Q: What does SG4 give for MgSnN2 (I41/amd)?
A: The calculated band-gap energy is 1.74 eV.
When MgSnN2 (alloy, Fm-3m) is measured, the band gap is 2.3 eV.

Q: What does MS-PBEl give for LaCo (R-3m)?
A: The calculated band-gap energy is 0.00 eV.

Task: estimate the r2SCAN result for Al₂AsSb (P4/nmm, tetragonal).
Answer: calculated band-gap energy 0.00 eV

Task: estimate the HSEsol result for Y2NiZnSi2 (Pmm2) (at 5 GPa).
Answer: calculated band-gap energy 0.00 eV

Q: What does PBEsol give for TiMo₃C₄ (Cmmm, orthorhombic)?
A: The calculated band-gap energy is 0.00 eV.

Q: What does LDA give for InB₃N₄ (P4̄m2, tetragonal)?
A: The calculated band-gap energy is 1.52 eV.

Q: What does HSE06 give for In₂YNaBr₆ (R3, rhombohedral)?
A: The calculated band-gap energy is 4.23 eV.

Q: What does MN12-SX give for Mg₄AsPN₆ (Cm, monoclinic)?
A: The calculated band-gap energy is 4.61 eV.

Q: What does HSE06 give for TaYBa₂O₆ (C2/m, monoclinic) (fixed Ba₂LaTaO₆ cell)?
A: The calculated band-gap energy is 4.83 eV.
Experimentally, unstrained TaYBa2O6 (Fm-3m) has a band gap of 4.6 eV (powder, diffuse reflectance).

Task: estimate the HSE12 result for AlAuSiSe₄ (I4̄, tetragonal).
Answer: calculated band-gap energy 2.58 eV

Task: estimate the r2SCAN+rVV10 result for Mn₂C (Pnnm, orthorhombic).
Answer: calculated band-gap energy 0.00 eV

Q: What does HSE06 give for Al₂InN₃ (P3̄m1, trigonal)?
A: The calculated band-gap energy is 3.83 eV.

Task: estimate the r2SCAN result for Ti2TaNbN4 (P3m1).
Answer: calculated band-gap energy 0.00 eV

Q: What does PBEsol+DMFT give for LiTi₂ (I4/mmm, tetragonal)?
A: The calculated band-gap energy is 0.00 eV.

Task: estimate the GW (G0W0 from r2SCAN) result for SnMnNa₂S₄ (I4̄, tetragonal).
Answer: calculated band-gap energy 2.77 eV
Experimentally, NaSn0.5Mn0.5S2 (alloy, trigonal, R-3m) has a band gap of 0.7 eV.

Q: What does r2SCAN give for CdPt₃ (Pm3̄m, cubic)?
A: The calculated band-gap energy is 0.00 eV.

Task: estimate the HSE06 result for InWV₂ (P4/mmm, tetragonal) (fixed Ti₂WIn cell).
Answer: calculated band-gap energy 0.00 eV

Q: What does rSCAN give for NbTa₂V₃C₆ (P3̄m1, trigonal)?
A: The calculated band-gap energy is 0.00 eV.

Task: estimate the HSE06 result for NbSe (P-6m2).
Answer: calculated band-gap energy 0.00 eV

Task: estimate the r2SCAN result for BiScKCsTe₄ (P2/m, monoclinic).
Answer: calculated band-gap energy 1.73 eV

Q: What does MN12-SX give for Sr2Ca2Bi2S (I4/mmm) (-1.5% uniaxial strain along [001])?
A: The calculated band-gap energy is 1.48 eV.

Q: What does HSE06 give for LaGe (Pnma) (on the lattice of ZrGe)?
A: The calculated band-gap energy is 0.00 eV.

Task: estimate the LDA (VWN) result for BaMnAs (P4/nmm).
Answer: calculated band-gap energy 0.00 eV

Task: estimate the HSE06 result for Mg₃BN₃ (P4/mmm, tetragonal) (+2% biaxial strain parallel to (001)).
Answer: calculated band-gap energy 1.04 eV